First-principles data

spinel ZnCr$_{2}$Se$_{4}$ by PET-OMat-S (machine-learned potential) => volume per atom 21 A^3/atom
NaGaTe2 [C2/m, monoclinic] by r²SCAN => volume per atom 28 A^3/atom
ordered In$_{2}$Se$_{0.75}$S$_{0.25}$ [#8] by PET-MAD-S 1.6 (machine-learned potential) => volume per atom 26 A^3/atom
Mg$_{5}$Ta$_{4}$ [#139] by PET-OMAD-S (machine-learned potential) => volume per atom 20 A^3/atom
barium zincate (BaZnO$_{2}$) [#152] by MACE-MPA-0 (machine-learned potential) => volume per atom 18 A^3/atom [experimental value: volume = 17.00 Å³/atom (diffraction)]
uranium trisilicide (USi$_{3}$) [#221] by r²SCAN => volume per atom 16 A^3/atom [experimental value: volume = 16.44 Å³/atom (diffraction)]
Zr$_{2}$CoPt [#26] by MACE-MPA-0 (machine-learned potential) => volume per atom 18 A^3/atom
Sc$_{4}$IrCu$_{2}$In [#166] by PET-OMat-S (machine-learned potential) => volume per atom 19 A^3/atom
BaSrNiBiO6 [I-4m2] by PET-OMAD-S (machine-learned potential) => volume per atom 13 A^3/atom
Al2GaInP4 [I-42m, #121] by r2SCAN+rVV10 => volume per atom 21 A^3/atom
RbZnP [#194] by PET-OMat-S (machine-learned potential) => volume per atom 27 A^3/atom
Mg$_{3}$La$_{4}$Sc [#123] by PET-OMat-S (machine-learned potential) => volume per atom 31 A^3/atom
Hg$_{2}$SnGeAs$_{4}$ [#82] by MACE-MPA-0+D3(BJ) (machine-learned potential) => volume per atom 27 A^3/atom
Sc$_{4}$ZrAg$_{5}$ [#123] by PET-OMat-S (machine-learned potential) => volume per atom 20 A^3/atom
Cs2InBiI6 [R3, rhombohedral] by r2SCAN0 (remark: doubtful) => volume per atom 49 A^3/atom
ordered Mg$_{0.5}$Zn$_{0.5}$O [#59] by rigid-ion Morse (force field) => volume per atom 9 A^3/atom
TiSi2-type titanium digermanide by MACE-MPA-0 (machine-learned potential) => volume per atom 16 A^3/atom [experimental value: volume = 15.97 Å³/atom (diffraction)]
MgCd$_{2}$STe$_{2}$ [#156] by GGA-PBEsol => volume per atom 31 A^3/atom
Mg$_{2}$Sn$_{3}$O$_{8}$ [#12] by r²SCAN => volume per atom 12 A^3/atom
TeAsI [#11] by r2SCAN+D3(BJ) => volume per atom 33 A^3/atom
Pt$_{3}$TeS$_{5}$ [#8] by r2SCAN+D3(BJ) => volume per atom 20 A^3/atom
SrCo$_{2}$N$_{2}$ [#140] by PET-OMat-S (machine-learned potential) => volume per atom 15 A^3/atom
Hf8AlGa3S2 [P1] by r²SCAN => volume per atom 19 A^3/atom
Sr$_{2}$PdAg [#225] by r²SCAN => volume per atom 27 A^3/atom